Simulation summary

## rock-salt AgCl (space group Fm-3m), I substituting for Cl, 1 in 16
DFT (PBE) results
lattice parameter a: 5.644 Å
mean dopant-site bond length (CN = 6): 2.929 Å
change in average atomic volume: 2.094 %

## trigonal VNbC (space group P3m1)
vdW-DF-cx results
volume: 12.4 Å3/atom

## monoclinic AlGa₄P₄As (space group Cm)
DFT-LDA results
volume: 20.2 Å3/atom

## portlandite (CaH₂O₂), atomically thin sheet, 3 layers
HSE06@PBE results
E_vac − E_VBM: 6.21 eV

## Al2InGa9N12 (space group Cm)
GFN1-xTB (tight binding) results
volume: 13.2 Å3/atom

## cubic Ni₇Hf₄Ge₆ (space group Im3̄m)
DFT (PBE) results
volume: 14.6 Å3/atom

## cubic ZnMgK₂F₆ (space group Fm3̄m), thallium replacing magnesium, 25% Tl
WC results
net spin magnetisation per cell: 1 μB
maximum atom-resolved spin moment: 0.381 μB

## CuGaS2 (space group P3m1), (11-20) surface, 5.6 Å film
DFT (PBEsol) results
film thickness measured between the outermost atomic centers: 4.337 Å

## cubic GaAs, (110) slab, 4.0 Å film
DFT (PBEsol) results
nearest-neighbor distance averaged over all atoms: 2.410 Å
film thickness measured between the outermost atomic centers: 2.522 Å
smallest interatomic separation: 2.410 Å

## cubic Se (space group Pm3̄m)
SCAN results
electronic density of states near the Fermi level (within about 0.4 eV): 0.494 states/eV per atom

## CdI2-type MgI2 (space group P-3m1)
CHGNet 0.3.0+D3(BJ) (machine-learned potential) results
volume: 33.1 Å3/atom
experiment: volume 34.18 Å³/atom (150 K, diffraction)

## LaB6 (space group Pm-3m), neutral O interstitial, 28-atom cell, B-rich
MACE-MPA-0 (machine-learned potential) results
formation energy: -0.49 eV

## triclinic Se₅S₄ (space group P1)
rev-vdW-DF2 results
remark: doubtful
hole effective mass (harmonic mean over directions): 0.387 m_0

## monoclinic InScY₂N₄ (space group C2/m), magnesium replacing indium, 1 in 4
DFT (PBEsol) results
energy of substitution: -0.74 eV

## tetragonal CuRu₂Ti (space group P4/mmm)
PW91 results
electronic density of states near the Fermi level (within about 0.2 eV): 1.131 states/eV per atom
Fermi velocity averaged over the Fermi surface: 3.351 10⁵ m/s

## triclinic Ga₂In₃AlN₆ (space group P1)
MACE-MPA-0+D3(BJ) (machine-learned potential) results
heat of formation: -0.48 eV/atom

## trigonal MoHfC (space group P3m1)
PET-OMat-S (machine-learned potential) results
elastic modulus C44: 66.92 GPa

## rhombohedral CrZr₂HfN₄ (space group R3m), molybdenum replacing chromium, 1 in 4
DFT-LDA results
electronic density of states near the Fermi level (within about 0.4 eV): 0.346 states/eV per atom
electron spin polarization in an energy window around E_F: 0.54 %
net spin magnetisation per cell: 7.212 μB
maximum atom-resolved spin moment: 2.152 μB

## tetragonal CuZrSi₂ (space group P4/nmm), (100) slab, 3.7 Å film
AM05 results
electronic density of states near the Fermi level (within about 0.2 eV): 0.651 states/eV per atom

## monoclinic AlGaY₃N₅ (space group Cm), neutral yttrium vacancy (site 3 of 3), 30-atom cell
DFT (PBEsol) results
average outward movement of the atoms coordinating the defect site: 0.169 Å
maximum change in position of a host atom: 0.266 Å

## rhombohedral Ga₄InSb₅ (space group R3m), (112̄0) slab, 6.7 Å film
PET-OMat-S (machine-learned potential) results
surface energy σ: 0.42 J m-2

## cubic In₃GaN₄ (space group P4̄3m)
HSEsol results
calculated largest energy gap near the Fermi level: 0.762 eV
calculated HOMO-LUMO gap: 0.762 eV

## WMoSTe3 (space group Cm), sheet, 1 layer
PBE+D3(BJ) results
cleavage energy: 0.57 J m-2

## monoclinic HfO₂, zirconium replacing hafnium, 25% Zr
AM05 results
calculated largest energy gap near the Fermi level: 3.841 eV
calculated HOMO-LUMO gap: 3.841 eV
experiment: undoped HfO2 (monoclinic, P21/c): band gap 5.8 eV